Task: estimate the HSE06 hybrid DFT result for Ca3Zn3BiP2H3 (R3).
Answer: computed energy band gap 1.74 eV

Q: What does HSE06 hybrid DFT give for ordered Rh2Ga0.5Al0.5Sn (Pmmm) (keeping the Co4GaAlSn2 lattice)?
A: The computed energy band gap is 0.00 eV.

Q: What does HSE06 hybrid DFT give for Zr2Ge (P4/nmm)?
A: The computed energy band gap is 0.00 eV.

Task: estimate the SCAN+rVV10 result for C3BrN (P21/m) (at 1 GPa).
Answer: computed energy band gap 3.47 eV

Q: What does SOGGA give for delafossite AgInO2 (R-3m) (+1% uniaxial strain along [11-20])?
A: The computed energy band gap is 0.22 eV.
Experiment gives unstrained AgInO2 (α, delafossite, R-3m) a band gap of 1.92 eV.

Task: estimate the DFT (PBEsol) result for Ag3CoC6As6 (P-31m).
Answer: computed energy band gap 0.63 eV

Q: What does r2SCAN meta-GGA give for Ba2In2O5 (I-42m)?
A: The computed energy band gap is 2.03 eV.
Measurements on Ba2In2O5 (Ima2) find an optical gap of 2.94 eV (at an unstated temperature, by diffuse reflectance spectroscopy, on a polycrystal).

Task: estimate the LC-ωPBE result for ZrSnSi2O7 (C2).
Answer: computed energy band gap 9.09 eV

Q: What does HISS+SOC give for Ta2Ti2GeSi (P4mm) (+1.5% shear strain between [110] and [001])?
A: The computed energy band gap is 0.00 eV.

Task: estimate the HSE06 hybrid DFT result for Lu5C (R-3m).
Answer: computed energy band gap 0.00 eV

Q: What does HISS give for In6AlAs6P (R3m)?
A: The computed energy band gap is 0.99 eV.

Q: What does optB88-vdW give for HfRu2B2 (I4/mmm) (at 12 GPa)?
A: The computed energy band gap is 0.00 eV.